When Na$_3$Bi$_5$In$_4$O$_{18}$ (P3, #143) (temperature: 300) is calculated with Boltzmann equation in PET-MAD, on a structure that the potential relaxed and DFT didn't, the direction-averaged lattice thermal conductivity at room temperature from the phonon BTE with a machine-learning interatomic potential is 3.03 W/m-K, the Tr(κ$_L$)/3 of the isotope-pure crystal at room temperature from the phonon Boltzmann equation with an ML interatomic potential is 3.03 W/m-K, the MLIP-BTE average phonon linewidth normalized by frequency at room temperature is 2.9 %, the τ$_{4ph}$⁻¹/τ$_{tot}$⁻¹ for heat-carrying phonons at room temperature (machine-learned potential, Boltzmann equation) is 5 % and the cutoff MFP giving half of the total lattice thermal conductivity at room temperature by the BTE with a machine-learned force field is 47.2 nm.
When Na$_2$BeGeO$_4$ (I$\bar{4}$, #82) is calculated with r2SCAN, the calculated band gap E$_g$ is 4.70 eV.
When Hf$_2$P$_3$Se (P4mm, #99) is calculated with PBEsol, the resistivity of a square wire of width 8 nm at room temperature is 37.3 μΩ-cm.
When Hf$_3$Rh$_4$ (R$\bar{3}$, #148) is calculated with r2SCAN, the magnetization M is 0.00 Bohr magnetons per atom.
We ran PBEsol on LuRuIr2B4 (P21/m) and found that its ρ$_{calc}$ is 13.58 g/cc and its N(E$_F$) is 0.21 per eV per atom.
When titanium monophosphide (P6$_3$/mmc, #194) is calculated with r2SCAN, the magnetization M is 0.00 Bohr magnetons per atom.
We ran r2SCAN on NaBaCoH$_6$ (P4/nmm, #129) and found that its ρ$_{calc}$ is 3.47 g/cc, its energy above the convex hull of competing phases is 33 meV atom⁻¹ and its atomisation energy per atom is 2.85 eV/atom.
When Hg2HfCl6 (I-4) is calculated with HSE06, the calculated E$_g$^dir is 3.02 eV.
When tetragonal Na2ZnGeS4 (I-4) is calculated with a fit to the RPA's screening (on r2SCAN's bands), the screening wavenumber is 1.18 Å⁻¹.
We ran HSE06 on SrPbI$_4$ (P2/c, #13) and found that its calculated band gap E$_g$ is 3.50 eV.
We ran r2SCAN+rVV10 on Rh$_3$Te$_4$ (C2/m, #12) and found that its energy above the convex hull of competing phases is 24 meV atom⁻¹.
When fluorite thorium oxide is calculated with HSE06, the calculated E$_g$^dir is 6.23 eV. In experiments on ThO2 (Fm-3m), the band gap is 6.0 eV (fluorite).